DFT results

Q: What does HSE06 give for Si3CSn2 (Imm2) (+0.75% biaxial strain in the (100) plane)?
A: The mean atomic volume is 20.7 Å³/atom.

Task: estimate the PET-MAD-S 1.6 (machine-learned potential) result for In2TiF6 (C2/m).
Answer: mean atomic volume 17.8 Å³/atom

Q: What does HISS give for tetragonal zinc aluminum selenide (I-42m, tetragonal) (+1% biaxial strain in the (110) plane)?
A: The mean atomic volume is 24.2 Å³/atom.
Experimentally, unstrained ZnAl2Se4 (I-4) has a volume of 23.58 Å³/atom (diffraction).

Task: estimate the HSEsol result for Nb4N5 (I4/m) (+0.8% biaxial strain in the (001) plane).
Answer: mean atomic volume 11.0 Å³/atom
Measurements on unstrained Nb4N5 (I4/m) find a volume of 11.28 Å³/atom (diffraction).